DFT results

* Ta2Ni3Pd3 (P4mm): DFT (r2SCAN) volume per atom 13.7 A^3/atom
* Ir4Ni2Sr2KGe2Si2As2 (#139): DFT (r2SCAN) volume per atom 19.2 A^3/atom
* stannite CdCu2SiTe4: r2SCAN+rVV10 volume per atom 27.6 A^3/atom
* CdZn3S4 (I-42m): r2SCAN+rVV10 volume per atom 20.6 A^3/atom
* VNbO4 (#14): r2SCAN+U volume per atom 10.8 A^3/atom
* BiBa3O5 (#12): DFT (r2SCAN) volume per atom 19.7 A^3/atom
* W3CaLi4O12 (#13): DFT (r2SCAN) volume per atom 11.0 A^3/atom
* GaMgAgTe3 (#8): r2SCAN+rVV10 volume per atom 31.3 A^3/atom
* ThSi (Fm-3m): DFT-PBEsol volume per atom 26.6 A^3/atom; vs lab value: ThSi (Pnma): volume 24.08 Å³/atom (diffraction)
* Al2ZnO4 spinel: DFT (r2SCAN) volume per atom 9.4 A^3/atom; vs lab value: volume 9.44 Å³/atom (diffraction)
* antiperovskite Sr3GeO (#62): DFT (r2SCAN) volume per atom 25.8 A^3/atom; vs lab value: volume 25.73 Å³/atom (diffraction)
* BaHf2N3 (P-3m1): DFT (r2SCAN) volume per atom 14.2 A^3/atom
* Nb12Si11B (#38): DFT-PBEsol volume per atom 14.8 A^3/atom
* Hf2MnHg2 (I4/mmm): DFT (r2SCAN) volume per atom 19.1 A^3/atom
* V4Mo2N7 (P63mc): DFT (r2SCAN) volume per atom 9.0 A^3/atom
* Ni3IrS8 (P-3m1): DFT (r2SCAN) volume per atom 16.5 A^3/atom
* Zn8Se8O33 (#1): hybrid DFT (HSE06) volume per atom 17.6 A^3/atom
* ZrPdTe (#129): DFT (r2SCAN) volume per atom 21.5 A^3/atom
* NiMg3O4 (#8): r2SCANh volume per atom 11.8 A^3/atom
* Ta4Zr4C7 (#160), no spin: DFT (r2SCAN) volume per atom 12.7 A^3/atom
* Bi2Ba5Te2 (#146): r2SCAN+rVV10 volume per atom 42.7 A^3/atom
* Sr15CuO32 (#12): r2SCAN0 volume per atom 13.6 A^3/atom
* Os4Ni2Ca2KP6 (#139): DFT (r2SCAN) volume per atom 17.0 A^3/atom
* CuO2 (#61): hybrid DFT (HSE06) volume per atom 10.1 A^3/atom; vs lab value: CuO2 (Fmmm): volume 18.93 Å³/atom (diffraction)
* Bi4As3Se (Pm): r2SCAN+rVV10 volume per atom 27.7 A^3/atom
* TeSe (#152): r2SCAN+rVV10 volume per atom 30.3 A^3/atom
* Bi3PbTe6 (#166): r2SCAN+rVV10 volume per atom 34.4 A^3/atom
* Zr3Sc5La2C2N8 (#8): DFT (r2SCAN) volume per atom 13.5 A^3/atom
* LaNiZn (Pnma): DFT (r2SCAN) volume per atom 19.4 A^3/atom
* CsInAs (Immm): r2SCAN+rVV10 volume per atom 38.0 A^3/atom
* BaNb6O7 (Cmmm): DFT (r2SCAN) volume per atom 13.1 A^3/atom
* Na3RhAu2Sn3 (P-62m): DFT (r2SCAN) volume per atom 21.3 A^3/atom